{"compound": "CoNiSiP", "space_group": "Pmc21", "method": "DFT-r2SCAN", "shear elastic modulus [GPa]": 112, "Young's modulus [GPa]": 282}
{"compound": "trigonal Ca7Si16O39", "space_group": "P-3", "method": "DFT-r2SCAN", "shear elastic modulus [GPa]": 26, "Young's modulus [GPa]": 63}
{"compound": "tetragonal MgHg2", "space_group": "P4/nmm", "system": "(111) surface plane", "method": "DFT-r2SCAN", "WF [eV]": 3.96}
{"compound": "monoclinic CsKCdSiTe4", "space_group": "C2/c", "method": "DFT-HSE06", "net spin moment [Bohr magnetons per atom]": 0.00}
{"compound": "As2O5", "space_group": "C2/c", "method": "DFT-HSE06", "cell volume per atom [Å^3/atom]": 11.5, "experiment": "As2O5 (P212121): volume = 12.07 Å³/atom (diffraction)"}
{"compound": "InBO2", "space_group": "P-6m2", "method": "r²SCAN+rVV10", "E_f [eV per atom]": -1.88}
{"compound": "monoclinic Sc3ZrN3", "space_group": "Cm", "system": "spin-orbit: if heavy", "method": "linear response in r²SCAN", "electron-phonon mass enhancement parameter λ": 0.32}
{"compound": "hexagonal InGe3Te", "space_group": "P63mc", "method": "r²SCAN+rVV10", "cell volume per atom [Å^3/atom]": 27.5}
{"compound": "trigonal MgCdZnP2", "space_group": "P3m1", "method": "r²SCAN+rVV10", "crystallographic density Dx [g/cm^3]": 4.46, "energy relative to competing phases [meV per atom]": 28, "atomisation energy per atom [eV per atom]": 2.77}
{"compound": "W5Pd2Si10Bi2", "space_group": "I4/mmm", "method": "Meep, on r²SCAN", "ER of the wire-grid polarizer (WGP) at 365 nm [dB]": 46.2, "wire-grid transmittance T at λ = 365 nm [%]": 61}
{"compound": "Ba4Bi2Cd2O10(O2)", "space_group": "Cm", "method": "DFT-r2SCAN", "bulk modulus B0 [GPa]": 88}
{"compound": "monoclinic LiCu3Sn2O6", "space_group": "C2/m", "system": "temperature: 300", "method": "Boltzmann equation in PET-MAD, on a structure that the potential relaxed and DFT didn't", "average κL at 300 K (MLIP, BTE) [W m⁻¹ K⁻¹]": 8.13, "κph at 300 K along the most thermally conductive direction, from the BTE using a machine learning potential (MLP) [W m⁻¹ K⁻¹]": 14.21, "smallest eigenvalue of κ_lat (ML potential, phonon BTE, T = 300 K) [W m⁻¹ K⁻¹]": 4.12, "max-to-min anisotropy ratio of the phonon thermal conductivity at 300 K from BTE calculations with a machine-learned force field": 3.45, "average lattice thermal conductivity without isotope scattering at 300 K from the Boltzmann transport equation with a machine-learned interatomic potential [W m⁻¹ K⁻¹]": 8.31, "average phonon broadening relative to mode frequency at 300 K from the BTE with a machine-learning force field [%]": 2.43}
{"compound": "monoclinic Pd5P8S2", "space_group": "P21/c", "method": "r²SCAN+rVV10", "net spin moment [Bohr magnetons per atom]": 0.00}
{"compound": "orthorhombic Sc3Al8Ge", "space_group": "Pmmm", "system": "(113) surface plane", "method": "DFT-r2SCAN", "WF [eV]": 4.28}
{"compound": "rhombohedral Gd9Ti6NbO28", "space_group": "R-3m", "method": "DFT-r2SCAN", "remark": "without LO-TO splitting", "maximum zone-center phonon frequency (no LO-TO splitting) [1/cm]": 796}
{"compound": "orthorhombic Al6As4O15", "space_group": "C2221", "method": "DFT-r2SCAN", "net spin moment [Bohr magnetons per atom]": 0.00}
{"compound": "trigonal Mg2ZnN2", "space_group": "P3m1", "system": "(0001) surface plane", "method": "DFT-r2SCAN", "remark": "may be polar", "E_surf [J m⁻²]": 1.01}
{"compound": "cubic K8SnBi4", "space_group": "Fd-3m", "method": "r²SCAN+rVV10", "crystallographic density Dx [g/cm^3]": 3.74, "energy relative to competing phases [meV per atom]": -26, "atomisation energy per atom [eV per atom]": 2.13}
{"compound": "tetragonal Nb2Ge", "space_group": "I4/mcm", "method": "DFT-r2SCAN", "cell volume per atom [Å^3/atom]": 17.0}
{"compound": "MgBeSi2N4", "space_group": "Pmn21", "method": "DFT-r2SCAN", "bulk modulus B0 [GPa]": 206}
{"compound": "monoclinic ordered NaGe0.5Si1.5P3", "space_group": "C2", "system": "temperature: 300", "method": "Boltzmann equation in r²SCAN", "Tr(κL)/3 (r2SCAN, T = 300 K) [W m⁻¹ K⁻¹]": 1.09, "lowest principal lattice thermal conductivity at 300 K from the phonon Boltzmann equation with r2SCAN force constants [W m⁻¹ K⁻¹]": 0.48, "κL anisotropy (max/min) at 300 K from the r²SCAN phonon BTE": 2.93, "mean relative phonon linewidth at 300 K (BTE, r2SCAN) [%]": 3.98, "ratio of coherence conductivity κc to total lattice thermal conductivity κL at 300 K (BTE with the r2SCAN functional) [%]": 34.72}
{"compound": "trigonal Sc2SCl2", "space_group": "P-3m1", "system": "(0001) surface plane", "method": "r²SCAN+rVV10", "WF [eV]": 4.06}
{"compound": "cubic ScRhSe", "space_group": "F-43m", "method": "DFT-r2SCAN", "net spin moment [Bohr magnetons per atom]": 0.00}
{"compound": "monoclinic CuCd2GaS4", "space_group": "Cm", "method": "DFT-HSE06", "computed energy band gap [eV]": 1.14}